Mg2Zn3Te5 in Imm2
functional: DFT (PBEsol)
volume per atom: 30.1 Å^3/atom

ZnTe in P6₃mc, #186
functional: MACE-MPA-0 (machine-learned potential)
volume per atom: 29.9 Å^3/atom
experiment: ZnTe (F-43m): volume 28.08 Å³/atom (diffraction)